Simulation summary

* Ba2Mg2BiSbH2 (#11): r2SCAN meta-GGA formation energy -0.83 eV per atom
* LaNi2SbN (#63): HSE06 hybrid DFT formation energy -0.67 eV per atom
* Sc2C3N6 (#155): PET-OMAD-S (machine-learned potential) formation energy -0.77 eV per atom
* KAg3ZrSe4 (#215): MACE-MPA-0+D3(BJ) (machine-learned potential) formation energy -0.64 eV per atom
* Sc3Pd2Zn (#123): GGA-PBEsol formation energy -0.73 eV per atom
* Ti2TaNbC4 (#99): HSE06 hybrid DFT (remark: doubtful: it includes the strain energy of another functional's geometry) formation energy -0.91 eV per atom
* PbBrI (#62): HSE06 hybrid DFT (remark: doubtful: it includes the strain energy of another functional's geometry) formation energy -0.91 eV per atom
* rubidium hexabromotitanate(IV) (Rb2TiBr6) (#225): GGA-PBEsol formation energy -1.65 eV per atom [experiment: formation enthalpy = -1505 kJ/mol (powder, 298.15 K, National Bureau of Standards evaluation of solution calorimetry)]
* PdPt3Ge2 (Pmc21): SevenNet-0 (machine-learned potential) (remark: doubtful: it relaxed to a cell whose proportions differ from the given one's by over 8%) formation energy -0.46 eV per atom
* Hg2NbF6 (#162): BEEF-vdW (remark: doubtful: it includes the strain energy of another functional's geometry) formation energy -2.41 eV per atom
* InAl3As2Sb2 (#156): r2SCAN meta-GGA formation energy -0.34 eV per atom
* HfNbPt2Ge2 (#31): r2SCAN meta-GGA formation energy -0.78 eV per atom
* Co2CrS4 (#111): r2SCAN+rVV10 (remark: doubtful) formation energy -0.56 eV per atom
* BaPtZn (P63/mmc): PET-MAD-S 1.6 (machine-learned potential) formation energy -0.76 eV per atom
* Bi2Si2O7 (#12): r2SCAN+D3(BJ)-ATM formation energy -2.27 eV per atom
* Ba6As4BiSb (#157): WC (remark: doubtful: it includes the strain energy of another functional's geometry) formation energy -1.02 eV per atom
* RhAuCu2 (#123): DFT-LDA formation energy 0.08 eV per atom
* Y5LuRu4Ni2 (#139): r2SCAN meta-GGA formation energy -0.38 eV per atom
* HfPt2Se3Te3 (#8), two-dimensional crystal, 1 layer thick: rVV10 formation energy -0.45 eV per atom
* KTlSe2 (#140): GGA-PBEsol formation energy -0.64 eV per atom
* Ti3Pd3Si2Ge (#174): GGA-PBEsol formation energy -0.85 eV per atom
* NbRhPt3 (#63): r2SCAN+SOC (remark: doubtful: it includes the strain energy of another functional's geometry) formation energy -0.57 eV per atom
* MgAu4CuAl2 (R-3m): HSE06 hybrid DFT (remark: doubtful: it includes the strain energy of another functional's geometry) formation energy -0.39 eV per atom
* KNaLaNbO5 (P4/nmm): HSE06 hybrid DFT formation energy -2.78 eV per atom
* Bi2Sb2STe5 (#10): rVV10 formation energy -0.20 eV per atom
* MnAlSi (Pnma): r2SCAN meta-GGA (remark: doubtful: it includes the strain energy of another functional's geometry) formation energy -0.27 eV per atom
* Sc2SbAsO8 (#2): AM05 (remark: doubtful: it includes the strain energy of another functional's geometry) formation energy -2.18 eV per atom
* Pd3AgTe (#11): GGA-PBEsol formation energy -0.21 eV per atom
* Cd2HgSeTe2 (#36): HSE06 hybrid DFT formation energy -0.52 eV per atom
* Ta11NbSe48I4 (#3): GGA-PBEsol formation energy -0.56 eV per atom
* Sn5HgSe6 (C2/m): r2SCAN meta-GGA formation energy -0.36 eV per atom
* Ag4In (#87): LDA+SOC (remark: doubtful: it includes the strain energy of another functional's geometry) formation energy -0.03 eV per atom